Q: What does r2SCAN+U give for CaMnAl2O6 (P21/c)?
A: The ΔH_f is -2.96 eV atom⁻¹.

Q: What does r²SCAN give for yttrium scandate (P63/mmc)?
A: The ΔH_f is -3.83 eV atom⁻¹.

Task: estimate the r²SCAN result for Rh2Si3Bi (P21/m).
Answer: ΔH_f -0.47 eV atom⁻¹

Q: What does r2SCAN+rVV10 give for Al2CoS4 (P21/m)?
A: The ΔH_f is -1.03 eV atom⁻¹.

Task: estimate the r²SCAN result for ZnTiN2 (R-3m).
Answer: ΔH_f -0.95 eV atom⁻¹

Q: What does r2SCAN+rVV10 give for BiGeSe4 (P3)?
A: The ΔH_f is -0.26 eV atom⁻¹.

Q: What does r²SCAN give for PdMgF5 (Cm)?
A: The ΔH_f is -2.38 eV atom⁻¹.

Q: What does r²SCAN give for CoLuC (P21/c)?
A: The ΔH_f is -0.23 eV atom⁻¹.

Q: What does r²SCAN give for LuRhO3 (C2/c) (no spin)?
A: The ΔH_f is -2.36 eV atom⁻¹.
As measured, LuRhO3 (Pnma) has a formation enthalpy of -1180 kJ/mol (at 298 K, by a solid-electrolyte electrochemical cell).

Task: estimate the r²SCAN result for Ga2WN4 (P3m1).
Answer: ΔH_f -0.40 eV atom⁻¹

Task: estimate the r2SCAN+rVV10 result for B5AsN4 (P21).
Answer: ΔH_f -0.97 eV atom⁻¹

Q: What does HSE give for Tc2As3 (P-1)?
A: The ΔH_f is -0.41 eV atom⁻¹.